K2NiS2 [I4/mmm] / HSE06 / computed direct band gap: 2.78 eV
Au2SiS4 [C2/m] / HSE06 / computed direct band gap: 1.38 eV
trigonal Pa2SrO6 [P-3m1] / HSE06 / computed direct band gap: 5.17 eV / mass density: 8.59 g/cm^3
tetragonal AuKCs2F6 [P4/mmm] / HSE06 / computed direct band gap: 2.33 eV
CoMnMoO6 [P42nm] / r²SCAN+rVV10 / computed direct band gap: 0.88 eV
cubic ScNa3F6 [Fm-3m] / r2SCAN / computed direct band gap: 6.62 eV
GaTaO4 [Pc] / HSE06 / computed direct band gap: 4.94 eV
Tl2SbBr5 [P21] / PBE / computed direct band gap: 2.78 eV
monoclinic HfThTe5 [P2_1/m] / r²SCAN+rVV10 / computed direct band gap: 0.76 eV
tetragonal CsClF2 [I4/mcm] / HSE06 / computed direct band gap: 5.45 eV
orthorhombic CdLi2GeS4 [Pmn2_1] / PBE / computed direct band gap: 2.25 eV; vs expt.: band gap 3.05 eV (powder, diffuse reflectance)
orthorhombic MnLi2OS [Imma] / HSE06 / computed direct band gap: 2.79 eV